In the lab, unstrained NaO3 (Imm2) shows a volume of 13.33 Å³/atom (diffraction). PET-OMat-S (machine-learned potential) gives sodium ozonide (NaO3) in P2_1 (uniaxial strain ∥ [001]: +0.5%) a volume of 14 Å^3/atom.

When unstrained GaS (P63/mmc) is measured, the volume is 21.57 Å³/atom (diffraction). rev-vdW-DF2 gives gallium monosulfide (GaS) in R-3m (uniaxial strain ∥ [11-20]: -3%) a volume of 22 Å^3/atom.

LDA gives IrAgS2 in R3m a volume of 16 Å^3/atom.

HSE06 gives AgCuBr2 in P-4m2 a volume of 27 Å^3/atom.

MACE-MPA-0+D3(BJ) (machine-learned potential) predicts that KLi2As in Pmmn has a volume of 22 Å^3/atom.

LDA predicts that ZrRuPdSi2 in I-4m2 has a volume of 15 Å^3/atom.

PET-OMat-S (machine-learned potential) predicts that ordered Mg0.5Zn0.5S0.75Se0.25 in P3m1 (uniaxial strain ∥ [11-20]: +2%) has a volume of 23 Å^3/atom.

In the lab, HgO (Imm2) shows a volume of 16.13 Å³/atom (diffraction). r2SCAN predicts that HgO in Pm-3n has a volume of 22 Å^3/atom.

PET-OMAD-S (machine-learned potential) predicts that ordered RbSbS0.5Te0.5Se in P1 has a volume of 36 Å^3/atom.

r2SCAN+D3(BJ) predicts that Li4MgP2 in P4_2/mnm has a volume of 14 Å^3/atom.

In experiments on RuAl (Pm-3m), the volume is 13.39 Å³/atom (diffraction). LDA gives RuAl in P213 a volume of 13 Å^3/atom.

HSE06 predicts that Rh2ZnAl in Fm-3m (+1% uniaxial strain along [001]) has a volume of 13 Å^3/atom.

HSE06 predicts that InRu2Y3 in P4/mmm has a volume of 22 Å^3/atom.

HSE06 predicts that GaLi3Ca2 in Cm has a volume of 25 Å^3/atom.

HSE06 predicts that KLaZr2O6 in P4/mmm has a volume of 14 Å^3/atom.

PBEsol predicts that CsBiN in C2/m (+2% biaxial strain in the (010) plane) has a volume of 37 Å^3/atom.

r2SCAN predicts that AlWNb2 in Fm-3m has a volume of 17 Å^3/atom.

r2SCAN predicts that Cu4SnSiS6 in Cm (-2.4% biaxial strain in the (001) plane) has a volume of 18 Å^3/atom.

MS1 predicts that ordered AlAs0.8Sb0.2 in I-4m2 (uniaxial strain ∥ [001]: -1%) has a volume of 24 Å^3/atom.

r2SCAN predicts that double perovskite ScAgCs2Br6 has a volume of 33 Å^3/atom.

rev-vdW-DF2 gives SnPbSSe in R3m a volume of 28 Å^3/atom.

PBEsol gives BiAlNb6 in Pm-3 a volume of 18 Å^3/atom.

HSE06 predicts that Sn5Se7 in C2/m has a volume of 28 Å^3/atom.

LDA predicts that Al5PdY3 in P-62m has a volume of 20 Å^3/atom.